First-principles data

Measurements on Ru4LaP12 (Im-3) find a bulk modulus of 172 GPa (filled skutterudite). According to rev-vdW-DF2, filled skutterudite Ru4LaP12 has a bulk modulus B0 of 166 GPa.
When TiYO3 (Pnma) is measured, the bulk modulus is 163 GPa (orthorhombic perovskite (GdFeO3 type), 295 K, synchrotron powder XRD in diamond-anvil cell). According to revPBE, perovskite TiYO3 in Pnma, orthorhombic has a bulk modulus B0 of 172 GPa.
Experimentally, Mn2BiO5 (Pbam) has a bulk modulus of 138 GPa (synchrotron powder XRD in diamond anvil cell). At the BLYP level, mullite-type Mn2BiO5 shows a bulk modulus B0 of 119 GPa.
When CaB6 (Pm-3m) is measured, the bulk modulus is 170 GPa (powder, synchrotron XRD in a diamond anvil cell at room temperature). According to revPBE, cubic calcium boride in Pm-3m, cubic has a bulk modulus B0 of 144 GPa.
In the lab, AgGaS2 (I-42d) shows a bulk modulus of 72.2 GPa (average of published measurements). According to B3LYP, tetragonal AGS has a bulk modulus B0 of 57 GPa.
According to r2SCAN0, CdSb in Pbca has a bulk modulus B0 of 50 GPa.
At the r2SCANh level, δ′-LiAl3 in Pm-3m shows a bulk modulus B0 of 71 GPa.
When CsH (Fm-3m) is measured, the bulk modulus is 8 GPa (powder, high-pressure X-ray diffraction). According to PET-MAD, Reuss's bound at 300 K, on a structure that the potential relaxed and DFT didn't, rock-salt caesium hydride in Fm-3m, cubic has a bulk modulus B0 of 8 GPa.